Calculated properties

cubic ScZrMo4 (space group F-43m, cubic)
functional: r²SCAN
V/N: 18.1 Å³ per atom

orthorhombic BaCaSnO4 (space group Cmcm, orthorhombic)
functional: HSE
V/N: 15.0 Å³ per atom

tetragonal In3GaP4 (space group P-4m2, tetragonal)
functional: LDA
V/N: 23.5 Å³ per atom

rhombohedral graphite (C) (space group R-3m), +2% uniaxial strain along [11-20]
functional: SCAN+rVV10
V/N: 8.9 Å³ per atom
experimental value: unstrained C (R-3m): volume 8.74 Å³/atom (diffraction)

orthorhombic InNbO4 (space group Cmcm, orthorhombic)
functional: LDA
V/N: 14.1 Å³ per atom
experimental value: InNbO4 (P2/c): volume 11.96 Å³/atom (diffraction)

rhombohedral CuCrSe2 (space group R3m, rhombohedral), under 15 GPa
functional: r²SCAN
V/N: 16.7 Å³ per atom
experimental value: CuCrSe2 (R3m) at ambient pressure: volume 18.89 Å³/atom (diffraction)

rhombohedral Rb4NaH5 (space group R-3m, rhombohedral)
functional: PET-MAD-S 1.6+D3(BJ) (machine-learned potential)
V/N: 23.2 Å³ per atom

hexagonal IrB2 (space group P63/mmc, hexagonal)
functional: r2SCAN+SOC
V/N: 9.5 Å³ per atom

RbMgH3 (space group R-3m)
functional: r2SCAN+SOC
V/N: 15.1 Å³ per atom

rhombohedral SnSi3 (space group R3m, rhombohedral)
functional: GGA-PBEsol
V/N: 23.3 Å³ per atom

trigonal ScGaAlN3 (space group P3m1, trigonal), -1% strain applied along the [1-100] axis
functional: OFR2
V/N: 9.6 Å³ per atom

monoclinic Cu2CdSiS2Te2 (space group C2, monoclinic)
functional: MACE-MPA-0 (machine-learned potential)
V/N: 24.1 Å³ per atom

cubic RhCu2Al (space group F-43m, cubic)
functional: r²SCAN
V/N: 12.6 Å³ per atom

LaAgNiZn (space group R3m)
functional: r²SCAN
V/N: 20.3 Å³ per atom

tetragonal SrLaPd2 (space group P4/mmm, tetragonal)
functional: r²SCAN
V/N: 25.4 Å³ per atom

Hf2RuZn (space group P4/mmm)
functional: vdW-DF3-opt1
V/N: 16.9 Å³ per atom